DFT results

AlInGa2S6 in R3, no. 146
functional: DFT (PBEsol)
cell parameter a: 6.212 angstrom
c-axis length: 16.78 angstrom
calculated density: 4.207 g cm⁻³
mean NN distance: 2.395 angstrom
shortest Ga–neighbor distance in the first coordination shell: 2.374 angstrom
distance from Ga to its farthest first-shell neighbor: 2.610 angstrom

barium magnesium zirconium oxide Ba$_{4}$MgZr$_{5}$O$_{15}$ in Cmmm
functional: DFT (PBE)
calculated density: 5.687 g cm⁻³
mean NN distance: 2.236 angstrom
cell parameter a: 5.984 angstrom
b-axis lattice constant: 29.43 angstrom
c-axis length: 4.210 angstrom
avg. NN distance at the Mg site (12 neighbors): 2.900 angstrom

AlB$_{4}$P$_{5}$ in Fmm2
functional: DFT-LDA
remark: doubtful: the gap is so narrow that the bands may be inverted
electron band mass: 0.46 m₀

TiNb7N8 in Cmmm
functional: revTPSS
density of states within about 0.4 eV of the Fermi energy: 0.443 states/eV per atom

gallium aluminum oxide Ga$_{3}$AlO$_{6}$ in Cm, ε_[001] = -0.75%, uniaxial
functional: DFT (PBEsol)
theoretical band gap E$_{g}$: 2.29 eV
measured: Al0.5Ga1.5O3 (alloy, monoclinic beta, C2/m): band gap 5.15 eV (film, XPS energy loss onset)

magnesium tin oxide MgSnO$_{2}$ in P4mm
functional: PBEsol+D3
theoretical min. direct gap: 1.960 eV

FH$_{3}$Na$_{4}$ in Pm$\bar{3}$m, ε_[110] = +0.5%, uniaxial
functional: DFT (r2SCAN)
theoretical min. direct gap: 5.297 eV

CrNbO4 in Cmmm, +2.25% uniaxial strain along [010]
functional: WC
magnetic moment per atom: 0.50 μB/atom

lithium magnesium bismuth oxide LiMg$_{14}$BiO$_{16}$ in P4/mmm, -2% equibiaxial strain in (001)
functional: DFT (PBEsol)
strain perpendicular to the (001) plane: 1.385 %

Na$_{6}$OSi in P$\bar{6}$m2
functional: DFT (PBE)
calculated density: 1.659 g cm⁻³
mean NN distance: 2.704 angstrom
cell parameter a: 5.006 angstrom
c-axis length: 8.395 angstrom
avg. NN distance at the Si site (5 neighbors): 2.847 angstrom

gallium phosphide GaP in P6$_{3}$mc, with the lattice vectors of GaAs
functional: DFT (PBE)
harmonic average of the effective mass of holes over crystal directions: 0.128 m₀
measured: unstrained GaP (F-43m): hole mass 0.5 m_e (mean value)

hafnium tungsten nitride HfWN$_{2}$ in Ama2
functional: PET-MAD-S 1.6 (machine-learned potential)
Voigt–Reuss–Hill shear modulus: 220.8 GPa
polycrystalline Young's modulus (Hill): 527.3 GPa
highest phonon frequency at q = 0 for the cell used in the calculation: 652.5 cm^-1
total energy with respect to the P$\bar{6}$m2 configuration with 25% unlike-atom pairs: -89.01 meV/atom
ν (Hill average): 0.194
polycrystalline longitudinal sound velocity: 6.242 km s⁻¹

GeSe$_{2}$Sn, ultrathin sheet, +1.2% equibiaxial in-plane strain
functional: DFT-LDA
harmonic average of the effective mass of holes over crystal directions: 0.206 m₀
E$_{strain}$: 2.233 meV/atom
mean in-plane stress (σ$_{xx}$ + σ$_{yy}$)/2 (negative in compression): 1.446 N/m

AsGa$_{4}$P$_{3}$ in Cm, ε_[010] = +1.5%, uniaxial
functional: PET-OMAD-S (machine-learned potential)
E$_{strain}$: 1.626 meV/atom
uniaxial stress (tension positive): 1.653 GPa

Ga8P7As in R3
functional: GFN1-xTB (tight binding)
V/N: 21.0 Å^3/atom

CuPt-ordered AlAs$_{2}$Ga, at a pressure of 0.5 GPa
functional: DFT (r2SCAN)
remark: without LO-TO splitting
highest optical phonon frequency at Γ: 367 cm^-1

manganese vanadium phosphide MnVP$_{2}$ in P$\bar{3}$m1, with the lattice vectors of MnVAs$_{2}$
functional: DFT (PBEsol)
density of states within about 0.2 eV of the Fermi energy: 0.796 states/eV per atom
Fermi-surface average of v$_{F}$: 2.763 10⁵ m/s
spin polarization ratio near the Fermi energy: -15.34 %
largest single-site spin moment (m$_{max}$): 2.629 μ_B

AsGe$_{2}$NbTe$_{5}$ in P3m1
functional: rev-vdW-DF2
V/N: 26.9 Å^3/atom

AsFe$_{4}$P in P4mm, -1.2% equibiaxial strain in (001)
functional: TPSS
density of states within about 0.4 eV of the Fermi energy: 0.936 states/eV per atom
largest single-site spin moment (m$_{max}$): 1.934 μ_B

Ge$_{2}$NbSi$_{2}$TaTi$_{2}$ in Pmm2, +2% equibiaxial strain in (010)
functional: DFT (PBE)
distance from Ti to its farthest first-shell neighbor: 3.073 angstrom
strain perpendicular to the (010) plane: -1.561 %

iron cobalt arsenide FeCoAs$_{2}$ in Pmn2$_{1}$
functional: PET-OMAD-S (machine-learned potential)
V/N: 12.9 Å^3/atom

CN$_{4}$Ti$_{4}$V in Immm, -1.5% biaxial strain parallel to (001), zero out-of-plane strain
functional: DFT (r2SCAN)
mean NN distance: 2.076 angstrom
shortest Ti–neighbor distance in the first coordination shell: 2.076 angstrom
distance from Ti to its farthest first-shell neighbor: 2.131 angstrom

InGaAl4N6 in Cm, no. 8, uniaxial strain ε = -1.5% along [010]
functional: DFT (PBEsol)
E$_{strain}$: 2.310 meV/atom
uniaxial stress (tension positive): -4.264 GPa

BiClTe, ultrathin sheet, uniaxial strain of -1.6% parallel to the shortest primitive vector
functional: DFT (PBEsol)
E$_{strain}$: 1.543 meV/atom
uniaxial stress (tension positive): -0.483 N/m

hexagonal BiK$_{3}$ in P6$_{3}$/mmc
functional: PET-OMAD-S+D3(BJ) (machine-learned potential)
Voigt–Reuss–Hill shear modulus: 7.48 GPa
polycrystalline Young's modulus (Hill): 18.75 GPa
elastic tensor component C$_{11}$: 26.73 GPa
elastic tensor component C$_{12}$: 10.22 GPa
elastic tensor component C$_{13}$: 2.83 GPa
elastic tensor component C$_{33}$: 29.21 GPa

yttrium niobium oxide YNbO$_{4}$ in Cmmm, at a pressure of 2.5 GPa
functional: PBE0@PBE
theoretical band gap E$_{g}$: 5.00 eV
measured: YNbO4 (C2/c): optical gap 4.4 eV (at an unstated temperature, from Tauc plots of transmittance, on a single crystal)

indium sulfide In$_{2}$S$_{3}$ in R$\bar{3}$m, +1.5% equibiaxial strain in (0001)
functional: PBE+D3(BJ)
theoretical min. direct gap: 0.994 eV
measured: unstrained In2S3 (β, I41/amd): smallest direct gap 2.0 eV (300 K, optical)

TiMo5 in P2/m
functional: SCAN
density of states within about 0.2 eV of the Fermi energy: 0.572 states/eV per atom

Eu3GeO5 in R3m
functional: PBE+U
magnetic moment per atom: 2.33 μB/atom

magnesium cadmium selenide MgCd$_{3}$Se$_{4}$ in Amm2, with the lattice vectors of MgCd$_{3}$S$_{4}$
functional: WC
harmonic average of the effective mass of holes over crystal directions: 0.292 m₀

Ag in Im$\bar{3}$m
functional: DFT (PBE)
density of states within about 0.2 eV of the Fermi energy: 0.288 states/eV per atom
Fermi-surface average of v$_{F}$: 13.66 10⁵ m/s
elastic tensor component C$_{11}$: 84.67 GPa
elastic tensor component C$_{12}$: 93.76 GPa
elastic tensor component C$_{44}$: 54.08 GPa

γ-CuI in F-43m
functional: DFT (PBE)
harmonic average of the effective mass of holes over crystal directions: 0.427 m₀
measured: hole mass 1.4 m_e (from emission band temperature shift, exciton-electron collision emission)